DFT (PBE) gives the (10-11) surface of TiO2 [P6222] (3.9 Å film) an E_vac − E_CBM of 4.71 eV. When TiO2 (phase not stated) is measured, the electron affinity is 3.9 eV. PBE0@PBE predicts that the monoclinic Al2GeSiO7 (010) surface [Cm] (7.8 Å film) has an E_vac − E_CBM of 3.54 eV. DFT (PBEsol) predicts that the monoclinic Zn2CdMgS4 (010) surface [Cm] (9.8 Å film) has an E_vac − E_CBM of 3.76 eV. DFT (PBE) gives the monoclinic zirconia (010) surface [P2_1/c] (7.8 Å film) an E_vac − E_CBM of 1.66 eV. As measured, ZrO2 (phase not stated) has an electron affinity of 2.07 eV. PBE0@PBE gives a (001)-oriented surface of orthorhombic HfO2 (hafnium oxide) [Pbca] (15.2 Å film) an E_vac − E_CBM of 2.52 eV. Experimentally, HfO2 (phase not stated) has an electron affinity of 2.5 eV. WC gives the alpha-quartz germanium dioxide (10-11) surface (10.5 Å film) an E_vac − E_CBM of 6.53 eV. DFT (PBE) predicts that the trigonal LuYLa2O6 (11-20) surface [P3m1] (7.6 Å film) has an E_vac − E_CBM of 1.41 eV. optB88-vdW gives a 2D form of rhombohedral Ga2TeSe [R3m] (3 layers) (remark: doubtful) an E_vac − E_CBM of 4.00 eV. DFT (r2SCAN) predicts that the tetragonal Zn2BaP2 (100) surface [I4/mmm] (4.0 Å film) has an E_vac − E_CBM of 2.03 eV. PBE0@PBE predicts that the (100) surface of GaAl4P3As2 [Imm2] (4.0 Å film) has an E_vac − E_CBM of 3.12 eV. HSE06@PBE predicts that the rhombohedral PbSrTe2 (11-20) surface [R-3m] (4.7 Å film) has an E_vac − E_CBM of 2.49 eV. DFT (PBEsol) gives the alpha-copper indium diselenide (110) surface (10.2 Å film) an E_vac − E_CBM of 4.48 eV. Experiment gives CuInSe2 (chalcopyrite, I-42d) an electron affinity of 4.7 eV. HSE06@PBE predicts that the tetragonal RbCs2I3 (110) surface [I4/mmm] (3.8 Å film) has an E_vac − E_CBM of 1.33 eV. DFT (PBEsol) predicts that the (110) surface of AlSb [F-43m] (8.7 Å film) has an E_vac − E_CBM of 4.24 eV. In the lab, it shows an electron affinity of 3.6 eV ((110) face, photoelectric threshold minus the band gap). DFT-LDA gives a 2D form of hexagonal WSeTe [P6_3mc] (2 layers) (remark: doubtful) an E_vac − E_CBM of 4.57 eV. PBE+D3(BJ) predicts that the tetragonal GaIn2As3 (100) surface [I-4m2] (6.3 Å film) has an E_vac − E_CBM of 4.56 eV. DFT (PBEsol) predicts that the (010) surface of Cd2SnO4 [Pbam] (14.9 Å film) has an E_vac − E_CBM of 5.39 eV. DFT (PBEsol) predicts that a 2D form of Ga6TeSe5 (remark: doubtful) has an E_vac − E_CBM of 3.70 eV. DFT (r2SCAN) predicts that a neutral Te-on-Se antisite in a sheet of ScSbSeTe2 (35-atom cell) (remark: doubtful) has an E_vac − E_CBM of 3.99 eV. PBE+D3(BJ) gives a 2D form of rhombohedral GaInSeTe [R3m] (2 layers) (remark: doubtful) an E_vac − E_CBM of 4.53 eV. hybrid DFT (HSE06) gives the rhombohedral Al5P3As2 (11-20) surface [R3m] (4.0 Å film) an E_vac − E_CBM of 3.48 eV. DFT (r2SCAN) predicts that a 2D form of monoclinic SnTiHf2S8 [Cm] (2 layers) (remark: doubtful) has an E_vac − E_CBM of 5.75 eV. DFT (PBEsol) predicts that the rhombohedral AlInS3 (11-20) surface [R3c] (12.6 Å film) has an E_vac − E_CBM of 5.09 eV. WC predicts that the monoclinic Al3GaPAs3 (010) surface [Cm] (6.0 Å film) has an E_vac − E_CBM of 5.09 eV.